DFT results

We ran GGA-PBEsol on intermetallic Ti2NbCuAl4 in Pmmm, No. 47 and found that its D(E) averaged from about 0.2 eV below to about 0.2 eV above EF is 0.498 states/eV per atom, its modulus of rigidity (Hill average) is 79.84 GPa, its Young's modulus E in the Hill approximation is 198.7 GPa, its Voigt-Reuss-Hill Poisson ratio ν_VRH is 0.244, its polycrystalline longitudinal sound velocity is 6.925 km s⁻¹ and its aggregate shear-wave velocity VS is 4.029 km s⁻¹.

When AlB2-type chromium diboride in P6/mmm, No. 191 is calculated with HSE, the D(E) averaged from about 0.2 eV below to about 0.2 eV above EF is 0.172 states/eV per atom, the spin polarization near the Fermi level is 8.37 % and the largest atomic spin magnetic moment is 2.461 Bohr magnetons. As measured, it has an ordered moment of 0.5 μB (hexagonal C32 (AlB2-type), single crystal, for Cr, neutron scattering).

When ZrTaFeAl3 in R3m is calculated with WC, the D(E) averaged from about 0.2 eV below to about 0.2 eV above EF is 0.791 states/eV per atom, the spin polarization near the Fermi level is -8.17 % and the largest atomic spin magnetic moment is 1.772 Bohr magnetons.

We ran rVV10 on Hf3Te2 (hafnium telluride) in I4/mmm, No. 139 ((001)-plane biaxial strain: -0.75%) and found that its D(E) averaged from about 0.2 eV below to about 0.2 eV above EF is 0.545 states/eV per atom, its energy difference ΔE with respect to the unstrained lattice is 1.901 meV per atom and its mean in-plane stress σ∥ (positive = tensile) is -1.552 GPa.

When intermetallic Mg2TiGa in P4/mmm, No. 123 is calculated with LDA, the D(E) averaged from about 0.2 eV below to about 0.2 eV above EF is 0.544 states/eV per atom and the mean carrier speed at the Fermi energy is 3.805 10⁵ m/s.

When intermetallic Ti3WPd2 in Cmmm, No. 65 (at p = 1.5 GPa) is calculated with WC, the D(E) averaged from about 0.2 eV below to about 0.2 eV above EF is 0.955 states/eV per atom.

We ran MS1 on intermetallic ScGaAl in P-6m2, No. 187 and found that its D(E) averaged from about 0.2 eV below to about 0.2 eV above EF is 0.369 states/eV per atom and its mean carrier speed at the Fermi energy is 5.844 10⁵ m/s.

When Sn6SiC in P3m1, No. 156 ((0001)-plane biaxial strain: -0.75%) is calculated with LAK, the D(E) averaged from about 0.2 eV below to about 0.2 eV above EF is 0.209 states/eV per atom.